{"formula": "TiSi2O6", "sg": "C222", "xc": "optB88-vdW", "remark": "doubtful", "hole eff. mass (directional harmonic avg.) [m_0]": 2.011}
{"formula": "Co3NiGeSi3", "sg": "R3", "xc": "DFT (PBEsol)", "density of states within about 0.2 eV of the Fermi energy [states/eV per atom]": 0.406}
{"formula": "tetragonal barium zirconium hafnium oxide Ba₃ZrHf₂O₉", "sg": "P4/mmm, No. 123", "xc": "vdW-DF2", "theoretical band gap [eV]": 3.36}
{"formula": "Au4Co5Sn3", "sg": "P3m1", "xc": "SevenNet-l3i5 (machine-learned potential)", "lowest zone-centre optic mode frequency (negative when imaginary) [1/cm]": 14.86}
{"formula": "orthorhombic ordered CdS₀.₇₅Se₀.₂₅", "sg": "Pmm2, No. 25", "case": "-0.8% (001) biaxial strain", "xc": "PBEsol0", "theoretical band gap [eV]": 2.17}
{"formula": "rhombohedral sodium bismuth disulfide (NaBiS₂)", "sg": "R3̄m, No. 166", "case": "+1.5% (0001) biaxial strain", "xc": "DFT (PBEsol)", "perpendicular strain ε_⊥ along the (0001) normal [%]": -1.319}
{"formula": "cubic zinc monoxide (ZnO)", "sg": "F4̄3m, No. 216", "xc": "PBE0", "theoretical min. direct gap [eV]": 2.982, "experimental value": "band gap 3.27 eV (zinc blende)"}
{"formula": "rhombohedral intermetallic NbCu", "sg": "R3̄m, No. 166", "case": "in the unit cell of MoCu", "xc": "DFT (PBEsol)", "density of states within about 0.2 eV of the Fermi energy [states/eV per atom]": 0.763, "average electron speed at the Fermi level [10⁵ m/s]": 5.775}
{"formula": "Li2FeNi3O8", "sg": "R-3m", "case": "+0.75% biaxial strain in the (0001) plane", "xc": "DFT (LDA)", "perpendicular strain ε_⊥ along the (0001) normal [%]": -0.563}
{"formula": "hexagonal intermetallic Co₂RuNi", "sg": "P6̄m2, No. 187", "xc": "DFT (PBE)", "remark": "not the ground state", "mean atomic volume [Å3/atom]": 11.8}
{"formula": "L21 VCo₂Si", "xc": "SevenNet-l3i5 (machine-learned potential)", "mean atomic volume [Å3/atom]": 11.4}
{"formula": "monoclinic In₂Ga₂N₃As", "sg": "Pm, No. 6", "case": "uniaxial strain ε = -1.5% along [100]", "xc": "DFT (PBE)", "unit cell dimension a [Å]": 5.776, "lattice parameter b [Å]": 3.595, "length of lattice vector c [Å]": 6.308, "D_calc [g/cm^3]": 6.163, "mean NN distance [Å]": 2.073, "min. N–1NN distance [Å]": 1.951}
{"formula": "LiNbO3-type manganese metastannate", "case": "-1% (0001) biaxial strain", "xc": "DFT (PBEsol)", "unit cell dimension a [Å]": 5.309, "length of lattice vector c [Å]": 14.23, "D_calc [g/cm^3]": 6.355, "mean NN distance [Å]": 2.051, "min. Sn–1NN distance [Å]": 2.052, "longest Sn bond length in the first coordination shell [Å]": 2.129}
{"formula": "trigonal ordered WS₀.₅Se₁.₅", "sg": "P3̄m1, No. 164", "xc": "PBE+D3(BJ)", "mean atomic volume [Å3/atom]": 19.2}
{"formula": "trigonal Ge₂InGaTe₅", "sg": "P3m1, No. 156", "case": "+2.25% (0001) biaxial strain", "xc": "rev-vdW-DF2", "mean atomic volume [Å3/atom]": 28.7}
{"formula": "β-disodium disulfide", "case": "-0.5% (0001) biaxial strain", "xc": "DFT (PBEsol)", "mean atomic volume [Å3/atom]": 21.4, "experimental value": "unstrained NaS (R-3m): volume 26.23 Å³/atom (diffraction)"}